First-principles data

## Ga3Al2P2Sb3 (R3m)
SevenNet-0 (machine-learned potential) results
V/N: 25.7 A^3/atom

## PtAl4Ga (P4/mmm)
optB88-vdW results
V/N: 18.2 A^3/atom

## Mg3Cd3SeTe5 (P3m1)
PBEsol+D3 results
V/N: 31.5 A^3/atom

## Ga3N2As (I-4m2)
PET-OMAD-S (machine-learned potential) results
V/N: 14.5 A^3/atom

## Cu2Al (I4/mmm)
vdW-DF3-opt2 results
V/N: 12.4 A^3/atom

## SrAgBi (I4_1md)
HISS results
V/N: 31.8 A^3/atom
expt.: SrAgBi (P63/mmc): volume 29.10 Å³/atom (diffraction)

## Na2Pd3O4 (Immm), +2% uniaxial strain along [001]
BLYP results
V/N: 13.4 A^3/atom

## V3Ir5 (Amm2)
r²SCAN results
V/N: 13.7 A^3/atom

## LuPd2Ge2 (I4/mmm)
SevenNet-l3i5 (machine-learned potential) results
V/N: 18.3 A^3/atom

## Zr5VC6 (P-3m1)
PET-OMat-S (machine-learned potential) results
V/N: 12.3 A^3/atom

## CaAlLaAg (P4mm)
r²SCAN results
V/N: 26.5 A^3/atom

## ScNi5 (Cmmm)
HISS results
remark: doubtful
V/N: 12.7 A^3/atom
expt.: ScNi5 (P6/mmm): volume 12.34 Å³/atom (diffraction)

## YScPd2 (Fm-3m)
LDA results
V/N: 18.5 A^3/atom

## Co3CuAl2 (P4mm), -3% biaxial strain in the (001) plane
optB88-vdW results
V/N: 11.5 A^3/atom

## RbKMgCl4 (I4mm)
optB88-vdW results
V/N: 28.3 A^3/atom

## MgCu3B (Pm-3m)
r²SCAN results
V/N: 12.5 A^3/atom